Calculated properties

EAM (force field) predicts that PdAu3 (P-6m2, hexagonal) has a C44 of 25.45 GPa, a polycrystalline Poisson's ratio ν (Hill average) of 0.411, an isotropic aggregate V_P of 3.488 km/s, a speed of sound (shear waves, polycrystal) of 1.355 km/s and a θ_D from elastic constants of 179.8 K.
PET-MAD-S 1.6 (machine-learned potential) gives Hf2Ti2C3N (R3m, rhombohedral) a C44 of 186.8 GPa.
PET-OMat-S (machine-learned potential) gives CaPb9Co2 (P6/mmm, hexagonal) a C44 of 12.55 GPa, a polycrystalline Poisson's ratio ν (Hill average) of 0.400, an isotropic aggregate V_P of 2.348 km/s, a speed of sound (shear waves, polycrystal) of 0.958 km/s and a θ_D from elastic constants of 104.7 K.
PBEsol gives fcc cesium a C44 of 1.60 GPa.
SevenNet-l3i5 (machine-learned potential) gives La2PbSnO6 (R-3, rhombohedral) a C44 of 33.20 GPa, a polycrystalline Poisson's ratio ν (Hill average) of 0.313, an isotropic aggregate V_P of 4.465 km/s, a speed of sound (shear waves, polycrystal) of 2.328 km/s and a θ_D from elastic constants of 303.9 K.
PET-OMat-S (machine-learned potential) gives In2GaAs3 (P3m1) a C44 of 24.50 GPa, a polycrystalline Poisson's ratio ν (Hill average) of 0.275, a H_V (empirical estimate) of 4.112 GPa, an isotropic aggregate V_P of 4.097 km/s, a speed of sound (shear waves, polycrystal) of 2.282 km/s and a θ_D from elastic constants of 249.9 K.
rVV10 predicts that In4TeSeS2 (P3m1, trigonal) has a C44 of 10.02 GPa and a polycrystalline Poisson's ratio ν (Hill average) of 0.288.
PET-OMat-S (machine-learned potential) predicts that ZrNb2MoN4 (P3m1, trigonal) has a C44 of 176.2 GPa, a polycrystalline Poisson's ratio ν (Hill average) of 0.271, an isotropic aggregate V_P of 7.768 km/s, a speed of sound (shear waves, polycrystal) of 4.351 km/s and a θ_D from elastic constants of 644.9 K.
MACE-MPA-0 (machine-learned potential) gives alpha-beryllium sulfate a C44 of 32.95 GPa, a polycrystalline Poisson's ratio ν (Hill average) of 0.111, an isotropic aggregate V_P of 5.575 km/s, a speed of sound (shear waves, polycrystal) of 3.689 km/s and a θ_D from elastic constants of 519.5 K.
MACE-MPA-0 (machine-learned potential) predicts that TaWNbP3 (P3m1) has a C44 of 155.8 GPa.
PET-OMAD-S (machine-learned potential) gives STO (R3m, rhombohedral) (remark: doubtful: the cell is unstable against strain in DFT) a C44 of 48.98 GPa, a polycrystalline Poisson's ratio ν (Hill average) of 0.290, an isotropic aggregate V_P of 6.785 km/s, a speed of sound (shear waves, polycrystal) of 3.690 km/s and a θ_D from elastic constants of 538.5 K. In experiments on SrTiO3 (Pm-3m), the Poisson's ratio is 0.232 (bulk) and the Debye temperature is 433 K (oxygen-deficient, n-type). In experiments on SrTiO3 (perovskite, Pm-3m), the longitudinal speed of sound is 8.029 km/s (298 K, Hill average of single-crystal elastic constants, ultrasonic pulse) and the transverse speed of sound is 4.77 km/s (isotropic aggregate).
PET-OMAD-S (machine-learned potential) predicts that CaTiNP (R3m, rhombohedral) has a C44 of 99.42 GPa, a polycrystalline Poisson's ratio ν (Hill average) of 0.291, an isotropic aggregate V_P of 7.343 km/s, a speed of sound (shear waves, polycrystal) of 3.984 km/s and a θ_D from elastic constants of 543.5 K.
PBEsol gives Y3Sc2N5 (R-3m, rhombohedral) a C44 of 136.9 GPa.
PBE predicts that Cd2Zn2S3Te (P3m1, trigonal) (remark: doubtful) has a C44 of 13.79 GPa, a polycrystalline Poisson's ratio ν (Hill average) of 0.369, an isotropic aggregate V_P of 3.845 km/s, a speed of sound (shear waves, polycrystal) of 1.751 km/s and a θ_D from elastic constants of 200.3 K.
AM05 gives trigonal tellurium a C44 of 40.73 GPa, a polycrystalline Poisson's ratio ν (Hill average) of 0.225, an isotropic aggregate V_P of 3.019 km/s, a speed of sound (shear waves, polycrystal) of 1.798 km/s and a θ_D from elastic constants of 184.1 K. When it is measured, the C44 is 32.7 GPa (trigonal, single crystal, 298 K), the Poisson's ratio is 0.33 (hexagonal), the longitudinal speed of sound is 2610 m/s (hexagonal, 293 K), the transverse speed of sound is 1.41 km/s (polycrystal, 98% dense, ultrasonic pulse-echo) and the Debye temperature is 152 K (calorimetric, limit T to 0 K).
PBE gives CoPdSi (F-43m, cubic) a C44 of 43.51 GPa, a polycrystalline Poisson's ratio ν (Hill average) of 0.347, an isotropic aggregate V_P of 5.716 km/s, a speed of sound (shear waves, polycrystal) of 2.766 km/s and a θ_D from elastic constants of 385.0 K.